Simulation summary

β-indium(II) selenide (biaxially strained by +1.6% in the (0001) plane, cell otherwise fixed) was studied in DFT-LDA (remark: without LO-TO splitting), where its highest phonon wavenumber at q = 0 (without LO–TO splitting) equals 222 cm-1. In the lab, unstrained InSe (P63/mmc) shows a highest zone-centre phonon of 226.7 cm⁻¹ (single crystal, Raman).
AlInSc<sub>2</sub>N<sub>4</sub> (I-4m2) was studied in DFT (PBEsol) (remark: without LO-TO splitting), where its highest phonon wavenumber at q = 0 (without LO–TO splitting) equals 606 cm-1.
Within PET-OMAD-S (machine-learned potential), Hg6S3Te2Se (P31m) (remark: without LO-TO splitting) is found to have a highest phonon wavenumber at q = 0 (without LO–TO splitting) of 245 cm-1.
Within PET-OMat-S (machine-learned potential), TiSiC<sub>2</sub> (P3m1) (remark: without LO-TO splitting) is found to have a highest phonon wavenumber at q = 0 (without LO–TO splitting) of 806 cm-1.
MnNiAs (Pmm2) was studied in MACE-MPA-0 (machine-learned potential) (remark: without LO-TO splitting), where its highest phonon wavenumber at q = 0 (without LO–TO splitting) equals 254 cm-1.
Within PBE+D3(BJ), Bi<sub>4</sub>S<sub>3</sub>Te<sub>3</sub> (P2/m) (remark: without LO-TO splitting) is found to have a highest phonon wavenumber at q = 0 (without LO–TO splitting) of 228 cm-1.
ZnSiN2 (R3m) was studied in MACE-MPA-0 (machine-learned potential) (remark: without LO-TO splitting), where its highest phonon wavenumber at q = 0 (without LO–TO splitting) equals 967 cm-1.
Cr<sub>2</sub>SbBr<sub>2</sub>I (Pmm2) was studied in DFT-LDA (remark: without LO-TO splitting), where its highest phonon wavenumber at q = 0 (without LO–TO splitting) equals 270 cm-1.
Within PET-OMat-S (machine-learned potential), Zn<sub>5</sub>S<sub>3</sub>Te<sub>2</sub> (I4/mmm) (remark: without LO-TO splitting) is found to have a highest phonon wavenumber at q = 0 (without LO–TO splitting) of 289 cm-1.
Within PET-MAD-S 1.6 (machine-learned potential), gamma-CuBr (F-43m) (remark: without LO-TO splitting) is found to have a highest phonon wavenumber at q = 0 (without LO–TO splitting) of 136 cm-1. Experimentally, it has a highest zone-centre phonon of 138 cm⁻¹ (single crystal, 80 K, Raman).
Within DFT (PBEsol), B1 titanium(IV) carbide ((111) plane strained biaxially by +3%) (remark: without LO-TO splitting) is found to have a highest phonon wavenumber at q = 0 (without LO–TO splitting) of 511 cm-1.
Within GFN1-xTB (tight binding), YGaIn<sub>4</sub>N<sub>6</sub> (Cm) (remark: without LO-TO splitting) is found to have a highest phonon wavenumber at q = 0 (without LO–TO splitting) of 609 cm-1.
Within MACE-MPA-0 (machine-learned potential), MgHgZn2S4 (P3m1) (remark: without LO-TO splitting) is found to have a highest phonon wavenumber at q = 0 (without LO–TO splitting) of 358 cm-1.
HfMgAs<sub>2</sub> (I-42d) was studied in DFT (PBE) (remark: without LO-TO splitting), where its highest phonon wavenumber at q = 0 (without LO–TO splitting) equals 237 cm-1.
NaCl-type scandium monoselenide was studied in PET-MAD-S 1.6 (machine-learned potential) (remark: without LO-TO splitting), where its highest phonon wavenumber at q = 0 (without LO–TO splitting) equals 249 cm-1.
diantimony trisulfide (R-3m) ((0001) plane strained biaxially by +1.5%) was studied in DFT-LDA (remark: without LO-TO splitting), where its highest phonon wavenumber at q = 0 (without LO–TO splitting) equals 284 cm-1.
Within PET-OMAD-S (machine-learned potential), ZnPbSe<sub>2</sub> (R-3m) (remark: without LO-TO splitting) is found to have a highest phonon wavenumber at q = 0 (without LO–TO splitting) of 160 cm-1.
Within PET-OMAD-S (machine-learned potential), ScInYN3 (P-3m1) (remark: without LO-TO splitting) is found to have a highest phonon wavenumber at q = 0 (without LO–TO splitting) of 601 cm-1.
Within SevenNet-0 (machine-learned potential), GaMgInO4 (R3m) (remark: without LO-TO splitting) is found to have a highest phonon wavenumber at q = 0 (without LO–TO splitting) of 613 cm-1.
alpha-cristobalite SiO2 (P41212) (-1.5% biaxial strain in the (001) plane) was studied in DFT (PBEsol) (remark: without LO-TO splitting), where its highest phonon wavenumber at q = 0 (without LO–TO splitting) equals 1178 cm-1. Experiment gives unstrained SiO2 (P41212) a highest zone-centre phonon of 1196 cm⁻¹ (powder, infrared spectroscopy).
Al<sub>4</sub>Au<sub>4</sub>ZrBa (P4mm) was studied in MACE-MPA-0 (machine-learned potential) (remark: without LO-TO splitting), where its highest phonon wavenumber at q = 0 (without LO–TO splitting) equals 371 cm-1.
Within DFT (PBE), Sn<sub>3</sub>Ge<sub>5</sub> (P3m1) (at 0.5 GPa) (remark: without LO-TO splitting) is found to have a highest phonon wavenumber at q = 0 (without LO–TO splitting) of 262 cm-1.
An atomically thin sheet of carbon (uniaxial ε = -3% along the shortest lattice translation) was studied in LCBOP (force field) (remark: without LO-TO splitting), where its highest phonon wavenumber at q = 0 (without LO–TO splitting) equals 1669 cm-1.
β-brass (CuZn) (Pm-3m) (at 2.5 GPa) was studied in PET-OMAD-S (machine-learned potential) (remark: without LO-TO splitting), where its highest phonon wavenumber at q = 0 (without LO–TO splitting) equals 214 cm-1.